Simulation summary

* Pt9Au6B2 [#157]: DFT (r2SCAN) volume 15.2 Å3/atom
* InSb3Te6 [#11]: HSE06+D3 theoretical direct gap Eg^dir 0.52 eV, theoretical band gap with SOC 0.20 eV, mass per unit volume 6.58 g/cm3, energy above the lowest-energy combination of other phases 90 meV per atom
* HgCdO2 [#91]: hybrid DFT (HSE06) volume 18.5 Å3/atom; vs experiment: HgCdO2 (C2/m): volume = 15.04 Å³/atom (diffraction)
* Cs5Th4Ir12Si8B4 [#65]: r2SCAN+rVV10 G 17 GPa, Young's modulus E 42 GPa
* Cu6GaGe [#25]: DFT (r2SCAN) bulk modulus 147 GPa
* CaY7Si8Te24 [#149]: RPBE (remark: on (0001)) double-layer capacitance (RPBE) 11.3 μF/cm², RPBE potential of zero charge U_PZC 0.89 V
* La8RuTa7O31N [P1]: DFT (r2SCAN) net magnetic moment μ 0.00 μ_B/atom
* La2Al2Si2As [R-3m], (01-18) surface: r2SCAN+rVV10 surface energy γ 1.01 J m⁻²